DFT results

We ran MACE-MPA-0 (machine-learned potential) on monoclinic InAl3AsBi3 [#8] ((001) biaxial strain, ε = -1.2%) and found that its volume is 31.4 Å³ per atom. When monoclinic PtHfS2Se2 [#6] (under uniaxial strain of -1% in the [010] direction) is calculated with HSE06@PBE, the calculated band gap is 0.87 eV. We ran LDA on rhombohedral Mg2AsI [#160] and found that its calculated band gap is 0.59 eV. We ran PET-OMAD-S (machine-learned potential) on monoclinic GeBiGaTe4 [#3] (remark: without LO-TO splitting) and found that its highest zone-center phonon frequency is 215 cm⁻¹. We ran LDA on KNbO3 [P4mm] (-2.25% uniaxial strain along [110]) and found that its calculated smallest direct gap is 2.364 eV. We ran GGA-PBEsol on InGa3Al2N6 [R3] (+3% biaxial strain in the (0001) plane, other dimensions held) and found that its calculated band gap is 1.54 eV. We ran PET-MAD-S 1.6 (machine-learned potential) on KLaTi2O6 [Amm2] (-2% biaxial strain in the (001) plane) and found that its volume is 11.6 Å³ per atom. When monoclinic TiZrHf2O8 [#6] ((001) biaxial strain, ε = +3%) is calculated with GGA-PBEsol, the volume is 11.3 Å³ per atom. We ran PET-OMat-S (machine-learned potential) on trigonal Zn2SeTe [#156] and found that its elastic constant C44 is 18.79 GPa, its Poisson's ratio (Hill average) is 0.291, its longitudinal speed of sound in a polycrystal is 3.816 km/s, its transverse speed of sound in a polycrystal is 2.070 km/s and its elastic Debye temperature is 230.4 K. When monoclinic Mo2W2SSe7 [#8] ((100) biaxial strain, ε = +0.75%) is calculated with GFN1-xTB (tight binding), the volume is 19.3 Å³ per atom. We ran SevenNet-l3i5 (machine-learned potential) on GaAlN2 [P3m1] (+1% biaxial strain in the (0001) plane) and found that its volume is 11.3 Å³ per atom. We ran MACE-MPA-0 (machine-learned potential) on orthorhombic PtRhO4 [#65] (under uniaxial strain of +0.75% in the [010] direction) and found that its energy relative to the unstrained cell is 0.578 meV/atom and its uniaxial stress, positive in tension is 2.139 GPa. When rhombohedral CaSrF4 [#166] ((0001) biaxial strain, ε = -1.5%) is calculated with GGA-PBE, the volume is 15.1 Å³ per atom. When a 2D sheet of SnSeTe (using the WSeTe cell parameters) is calculated with WC (remark: doubtful), the work function is 5.45 eV. When tetragonal MgPd2Ti [#123] is calculated with GGA-PBEsol, the volume is 15.7 Å³ per atom. We ran PBEsol+D3(BJ) on MgCdHgSe3 [P3m1] (remark: doubtful: the gap is so narrow that the bands may be inverted) and found that its hole mass (harmonic mean over directions) is 0.094 m_e. When monoclinic ZnHgCd4S6 [#8] (at 4 GPa) is calculated with GGA-PBE, the hole mass (harmonic mean over directions) is 0.269 m_e. When TiCrN2 [Imma] is calculated with LDA (remark: doubtful: it includes the strain energy of another functional's geometry), the formation energy is -1.40 eV per atom. We ran GGA-PBE on a 2D sheet of SnSb2Te4 and found that its mean in-plane Young's modulus of the sheet is 73.50 N/m. We ran GGA-PBEsol on hcp Ni [P63/mmc] and found that its density of states within about 0.2 eV of the Fermi level is 2.063 states/eV per atom, its spin polarisation near the Fermi level is -82.97 % and its largest spin moment on one atom is 0.682 μB. As measured, Ni (Fm-3m) has an ordered moment of 0.6 μB (for Ni, reduced to saturation at 0 K). When hcp lithium is calculated with GGA-PBE, the density is 0.572 g/cm³, the mean distance to the nearest neighbour is 3.029 Å, the lattice constant a is 3.029 Å, the lattice constant c is 5.071 Å and the mean distance from the Li site to its 12 nearest neighbours is 3.055 Å. When it is measured, the density is 0.544 g/cm³ (hcp, 78 K, X-ray diffraction) and a = 3.111 Å (β (A3, hcp), below 78 K). We ran GGA-PBEsol on monoclinic MoCrB8 [#12] ((010) biaxial strain, ε = +3%) and found that its longest distance from Mo to its first shell of neighbours is 2.329 Å and its strain normal to the (010) plane is -1.204 %. We ran GGA-PBEsol on Ca2ZrTiO6 [P4mm] and found that its shear modulus (Hill average) is 46.37 GPa, its Young's modulus (Hill average) is 122.7 GPa, its elastic constant C11 is 247.6 GPa, its elastic constant C12 is 77.17 GPa and its elastic constant C13 is 90.78 GPa. When orthorhombic Au2SiP2 [#63] is calculated with MACE-MPA-0 (machine-learned potential), the formation energy is 0.14 eV per atom.